How well do first-principles methods describe C9H8N4 (P42/n)?

Volume: measured: 11.15 Å³/atom (130 K, diffraction) | calculated: r²SCAN+rVV10 10.6 Å³/atom